Calculated properties

Crystal, Symmetry, Case, Functional, Remark, top zone-centre optical mode [cm⁻¹], observed
ScSb2Se2S2Br, C2/m, +2% strain applied along the [010] axis, SevenNet-0+D3(BJ) (machine-learned potential), without LO-TO splitting, 276, -
YGa4ScN6, P3m1, -, r²SCAN, without LO-TO splitting, 748, -
MgAgSn, F-43m, -, PET-OMat-S (machine-learned potential), without LO-TO splitting, 181, -
Hf2RhAg3, P4mm, -, r²SCAN, without LO-TO splitting, 175, -
Ni3Sn, P63/mmc, -1.2% uniaxial strain along [1-100], r²SCAN, without LO-TO splitting, 270, -
Mg2HgZnS4, P3m1, at 4 GPa, r2SCAN+D3(BJ), without LO-TO splitting, 422, -
RbMgCsF4, I4mm, -, r²SCAN, without LO-TO splitting, 449, -
manganese tetraboride, Pnnm, -, GGA-PBEsol, without LO-TO splitting, 967, -
kawazulite (Bi2Te2Se), -, [11-20]–[1-100] shear strain: +3.6%, HSE06+D3(BJ), without LO-TO splitting, 162, "unstrained Bi2Te2Se (R-3m): highest zone-centre phonon 154.7 cm⁻¹ (4 K, Raman scattering)"
cesium azide, P4/mmm, -, SevenNet-l3i5+D3(BJ) (machine-learned potential), without LO-TO splitting, 2201, "CsN3 (I4/mcm): highest zone-centre phonon 2022 cm⁻¹ (azide antisymmetric stretch (nu3), infrared active)"
Ca3SiO, Imma, "-3.6% uniaxial strain along [010], other dimensions held", PET-MAD-S 1.6 (machine-learned potential), without LO-TO splitting, 464, -
Ir3In, Pm-3m, -, r²SCAN, without LO-TO splitting, 201, -
V4Cu2CN, P-3m1, -, GGA-PBEsol, without LO-TO splitting, 744, -
Au2SnCuIn2, P-4m2, -, GGA-PBEsol, without LO-TO splitting, 162, -
thortveitite (scandium disilicate), -, -0.5% strain applied along the [001] axis, GGA-PBEsol, without LO-TO splitting, 1131, -
delta-GaSe, P63mc, +1% uniaxial strain along [11-20], r2SCAN+D3(BJ), without LO-TO splitting, 309, "unstrained GaSe (ε, P-6m2): highest zone-centre phonon 308 cm⁻¹ (298 K, A1' mode, Raman)"
alpha-TiAu, -, -, r²SCAN, without LO-TO splitting, 287, -
magnesium gallium selenide, P-42m, -, GGA-PBEsol, without LO-TO splitting, 300, -
yttrium sulfide fluoride, Pnma, (001) in-plane biaxial strain of -1%, GGA-PBEsol, without LO-TO splitting, 448, -
MnNi2Al3, P4/mmm, -, r²SCAN, doubtful; without LO-TO splitting, 352, -
Nb2PtNi, P4/mmm, -, PET-OMat-S (machine-learned potential), without LO-TO splitting, 258, -
Be2SSe, P-4m2, 1.5 GPa, SOGGA, without LO-TO splitting, 647, -
B2AsN, P-4m2, 2 GPa, LDA, without LO-TO splitting, 856, -
TiIrCoAl, F-43m, -, SevenNet-l3i5 (machine-learned potential), without LO-TO splitting, 252, -
cesium nitrate, Pmmn, -, r²SCAN, without LO-TO splitting, 1410, -
NiRu3Co4, C222, -, r²SCAN, without LO-TO splitting, 249, -
RbLaSnBr6, P312, (11-20) in-plane biaxial strain of +1%, GGA-PBEsol, without LO-TO splitting, 166, -
tin sesquioxide, R-3, (0001) in-plane biaxial strain of +2.4%, r2SCAN+rVV10, without LO-TO splitting, 626, -
Na2Be2PAs, P-6m2, -, N12, without LO-TO splitting, 643, -
double perovskite Ba2MgTeO6, -, -, r²SCAN, without LO-TO splitting, 722, "highest zone-centre phonon 724 cm⁻¹ (powder, Raman)"
δ-Al3Ni2, -, [0001]–[11-20] shear strain: +0.75%, GGA-PBEsol, without LO-TO splitting, 385, -
Ge5S3Se2, R-3m, -, GGA-PBEsol, without LO-TO splitting, 247, -